DFT results

Crystal	Symmetry	System	Theory	Remark	Result	measured
HfZr3C3N	R3m	(0001) biaxial strain, ε = +2.4%	r²SCAN	-	volume 13.1 Å³/atom	-
ordered Sn0.5Ge0.5O2	Cmmm	under uniaxial strain of +3% in the [100] direction	PBEsol	-	longest distance from Ge to its first shell of neighbours 1.942 Å; mean transverse strain -0.469 %	-
Mn3Co3Sn2	Amm2	-	r²SCAN	-	magnetic moment 2.05 μB/atom	-
ordered PbSe0.5Te0.5	R-3m	(0001) biaxial strain, ε = -1%	GFN1-xTB (tight binding)	without LO-TO splitting	highest zone-center phonon 170 cm-1	-
BiSbTe3	-	atomically thin sheet, biaxial strain ε_∥ = -0.5%	PBEsol	-	computed smallest direct gap 1.014 eV	-
BiSbSe3	-	atomically thin sheet, biaxial strain ε_∥ = +1.2%	PET-MAD-S 1.6+D3(BJ) (machine-learned potential)	without LO-TO splitting	highest zone-center phonon 200 cm-1	-
Cu2CdTiTe4	I-42m	under uniaxial strain of +1% in the [110] direction	PBE	-	volume 29.7 Å³/atom	-
CuAu-ordered GaSb0.5As0.5	-	(100) biaxial strain, ε = +1.5%	PET-OMAD-S+D3(BJ) (machine-learned potential)	-	lowest optical phonon at the zone centre (negative if imaginary) 65.05 cm⁻¹	-
MgHgTe2	R-3m	-	r²SCAN	-	density of states within about 0.4 eV of the Fermi level 0.420 states/eV per atom; energy relative to the P4/mmm order 52.30 meV/atom	-
Cd2AsI	P-6m2	pressure: 0.5 GPa	LDA	-	computed band gap 0.00 eV	-
rhombohedral antimony	-	-	rSCAN	-	volume 31.8 Å³/atom	volume = 30.20 Å³/atom (diffraction)
Fe5CoNi4	C2/m	+6.75% shear strain between [010] and [001]	PBEsol	-	magnetic moment 1.71 μB/atom	-